Crystal & Space group & System & observed & Theory & Remark & Calculated Eg (direct) [eV] \\
\hline
Al2SiO4(OH)2 & Pnma & - & - & r2SCAN0 & - & 9.00 \\
vacancy-ordered double perovskite Rb2TeBr6 & Fm-3m & on the r2SCAN+rVV10 structure & - & TASK & - & 2.84 \\
rocksalt CaO & Fm-3m, no. 225 & on the r2SCAN structure & smallest direct gap 7.08 eV (assigned to Γ though others put the least direct gap at X, at an unstated temperature) & G₀W₀@HSE06 & - & 7.34 \\
Bi12GeO20 & I23 & - & - & r2SCAN+D4 & - & 3.27 \\
KTA (KTiO(AsO4)) & - & - & optical gap 3.15 eV (along c, polarized transmission) & B3LYP & - & 5.25 \\
BaIn2O4 & P2_1/c, no. 14 & - & band gap 2.8 eV (monoclinic, powder, diffuse reflectance) & DFT (PBE) & - & 1.28 \\
ferruccite (NaBF4) & - & - & - & HSE06+D3 & - & 10.73 \\
spinel ZnGa2O4 & Fd-3m & on the r2SCAN structure & - & G₀W₀@r2SCAN & - & 5.23 \\
Bi6Cu3S10I & Pnma & on the r2SCAN structure & - & LC-ωPBE & - & 5.60 \\
In4Te3 & Pnnm, no. 58 & - & band gap 0.48 eV & PBE0 & - & 1.22 \\
KOH & P2_1/c, no. 14 & - & - & BEEF-vdW & - & 3.69 \\
ErCl3 & C2/m, no. 12 & - & - & DFT (r2SCAN) & 4f levels left out & 5.57 \\
tetragonal BiOCl & P4/nmm & on the r2SCAN+rVV10 structure & smallest direct gap 3.5 eV (298 K, optical absorption) & an optimally tuned hybrid with spin-orbit coupling & - & 4.45 \\
RbSc(SeO3)2 & P6_3mc, no. 186 & on the r2SCAN structure & optical gap 4.9 eV (298 K, UV-vis diffuse reflectance) & G₀W₀@r2SCAN & - & 7.38 \\
LiCu3TiS4 & P-43m & on the r2SCAN structure & - & an optimally tuned hybrid with spin-orbit coupling & - & 3.27 \\
AgInTe2 & I-42d, no. 122 & - & smallest direct gap 1.12 eV (300 K, absorption) & DFT (r2SCAN) & - & 0.54 \\
BiCuOSe & P4/nmm & - & - & PBE0 & - & 1.89 \\
rhombohedral perovskite CsGeCl3 & - & on the r2SCAN+rVV10 structure & - & an optimally tuned hybrid with spin-orbit coupling & - & 3.33 \\
CsVO3 & Pbcm, no. 57 & on the r2SCAN structure & - & mTASK & - & 4.16 \\
rocksalt KCl & - & - & band gap 8.7 eV (single crystal, direct) & DFT (PBEsol) & - & 5.10 \\
H4B2O4 & P21/c & - & - & DFT (PBEsol) & - & 4.58 \\
bixbyite-type Tm2S3 & - & on the r2SCAN structure & - & HISS & 4f levels left out & 3.65 \\
paraelectric SbSI & - & - & smallest direct gap 1.88 eV (paraelectric, along c, 298 K, E parallel to c, absorption edge) & PBE+D3 & - & 1.62 \\
CaTe2O5 & P2_1/c, no. 14 & - & - & revPBE & - & 3.81 \\